| Crystal | Space group | observed | Method | Cell volume per atom [Å³ per atom] |
|---|---|---|---|---|
| Hg2TaF6 | P-31m | - | r2SCAN+rVV10 | 16.1 |
| BaTi2O5 (barium dititanate) | C2 | volume 12.70 Å³/atom (293 K, diffraction) | r2SCAN meta-GGA | 12.8 |
| Li3IrH6 | Im-3m | - | r2SCAN meta-GGA | 13.7 |
| HoNi6Pt24Pb | P4/mmm | - | r2SCAN meta-GGA | 15.1 |